| crystal | symmetry | case | theory | remark | result | experiment |
|---|---|---|---|---|---|---|
| trigonal SrGeTeO<sub>6</sub> | P312 | - | a calculation of effective masses (r2SCAN on HSE06's structure, without spin-orbit coupling) | - | mean hole mass 8.13 mₑ; density-of-states mass of the electrons 0.48 mₑ; electron mass in the lightest direction 0.43 mₑ; electron mass in the heaviest direction 0.65 mₑ; electrons' distance to the next band at their edge 2.92 eV; density-of-states mass of the holes 19.17 mₑ | - |
| rhombohedral KLi<sub>3</sub>TiSe<sub>4</sub> | R3m | temperature: 600, doping: 21 | a relaxation time of 10 fs in r2SCAN with spin-orbit coupling | - | peak power factor with electrons at 600 K for 10 fs 25.5 μW/(cm K²); peak power factor with holes at 600 K for 10 fs 29.8 μW/(cm K²) | - |
| Li3CaC2 | P4/mmm | - | GGA-PBEsol | - | volume 15 Å³ per atom | - |
| BiB3O6 | R3 | - | r²SCAN | without LO-TO splitting | highest zone-center phonon frequency 1461 cm⁻¹ | BiB3O6 (C2): highest zone-centre phonon 1484 cm⁻¹ (single crystal, 300 K, polarized infrared reflectivity) |